First-principles data

Formula	Space group	Case	measured	Functional	Remark	Result
CuNi2Sn	I4/mmm	-	CuNi2Sn (Fm-3m): volume 13.05 Å³/atom (diffraction)	LDA	-	atomic volume 12 Å3/atom
Ti5Ni3	P4/mmm	-	-	HISS	-	density of states within about 0.2 eV of the Fermi energy 0.524 states/eV per atom
BiSbTe3	C2/m	-	-	rVV10	-	E_f -0.2 eV atom⁻¹
Ta2CrIr	P4/mmm	at 8 GPa	-	LDA	-	density of states within about 0.2 eV of the Fermi energy 0.611 states/eV per atom; mean magnitude of the group velocity on the Fermi surface 4.109 10⁵ m/s
HfNbNiSi3	Amm2	-	-	vdW-DF3-opt2	-	atomic volume 15 Å3/atom
C4HfSiV2	P3m1	cell parameters taken from HfCr2SiC4	-	GGA-PBEsol	-	lowest q = 0 optical phonon frequency ν_opt (minus sign if imaginary) 84.75 cm-1
Ag2BiGaO4	P-3m1	-	-	WC	-	hole effective mass mh* harmonically averaged over directions 1.747 m_e
F8Sn2Zr	C2/m	-1.2% (001) biaxial strain	-	HSE06	-	calculated lowest direct bandgap 5.007 eV
PtSn4	Ccce	-	volume 23.39 Å³/atom (diffraction)	N12	-	atomic volume 23 Å3/atom
OZn	P3m1	-2.4% (0001) biaxial strain	unstrained OZn (wurtzite, P63mc): band gap 3.4 eV (300 K)	DD-RSH-CAM	-	calculated Eg 3.8 eV
AlIn3Ti6Zn2	I4mm	-	-	HSE06	-	E_f -0.2 eV atom⁻¹
InPd	Pm-3m	-	-	GGA-PBEsol	without LO-TO splitting	highest Γ-point phonon frequency 145 cm-1
GeMg2N4Sn	Pmn21	uniaxial strain ε = -1.5% along [100]	-	GGA-PBEsol	-	E(ε) − E(0) 2.136 meV/atom; uniaxial stress (tension positive) -3.593 GPa
FPS3Se2	P1	-	-	rVV10	-	CBM effective mass 0.78 m_e
CdHgSe2	P4/mmm	-	-	BEEF-vdW	-	atomic volume 25 Å3/atom
CaSiTe4Zn	I-4	-	-	DD-RSH-CAM	-	calculated Eg 2.5 eV
Ta2GaC	R3m	-	-	GGA-PBEsol	-	elastic Debye temperature θD 427.3 K
Ca2S3SeZn2	C2	-	-	HSE06	-	calculated lowest direct bandgap 3.280 eV; hole effective mass mh* harmonically averaged over directions 0.685 m_e
C2InSSc4	P-6m2	-	-	r²SCAN	-	calculated Eg 0.0 eV
CdHgZn2S4	I-42m	-	-	PET-OMat-S (machine-learned potential)	-	Hill-averaged shear modulus GH 24.14 GPa; E_VRH 63.76 GPa; second-order elastic constant C11 77.67 GPa; second-order elastic constant C12 48.75 GPa; second-order elastic constant C13 49.67 GPa; second-order elastic constant C33 81.21 GPa
In2AlN3	P-3m1	-2.4% biaxial strain in the (0001) plane	-	r²SCAN0	-	calculated lowest direct bandgap 3.513 eV
chalcopyrite ZnSnP2	I-42d	-	thermal conductivity 4.2 W/(m K) (polycrystal, 300 K, flash thermal diffusivity)	GGA-PBEsol	-	lowest q = 0 optical phonon frequency ν_opt (minus sign if imaginary) 80.18 cm-1; mean κ_lat (T = 300 K) 38.90 W/m·K; κ_lat ⊥ c at 300 K 37.94 W/m·K; lattice thermal conductivity in the c direction at 300 K 40.81 W/m·K; mean κ_lat of the monoisotopic crystal at T = 300 K 44.87 W/m·K
AgMg2Zn3	R-3m	-	-	HSE06	-	density of states within about 0.2 eV of the Fermi energy 0.221 states/eV per atom
Pd2NiGe4	R-3m	-	-	HSE06	without LO-TO splitting	highest Γ-point phonon frequency 290 cm-1